First-principles data

- Pd (palladium), under 2.5 GPa: MEAM (force field) V/N 14.5 A^3/atom; vs experiment: Pd (Fm-3m) at ambient pressure: volume = 14.71 Å³/atom (diffraction)
- CuCo2S4 (space group Fd-3m), at 10 GPa: PBEsol electronic DOS in a window of about ±0.4 eV centered on the Fermi energy 0.419 states/eV per atom
- Pr2O3 (dipraseodymium trioxide) (space group #164), +3% [1-100] uniaxial strain: PBEsol V/N 14.6 A^3/atom; vs experiment: unstrained Pr2O3 (P321): volume = 15.40 Å³/atom (diffraction)
- GaAlP2 (space group Cm), +1.2% uniaxial strain along [010]: PBEsol V/N 20.5 A^3/atom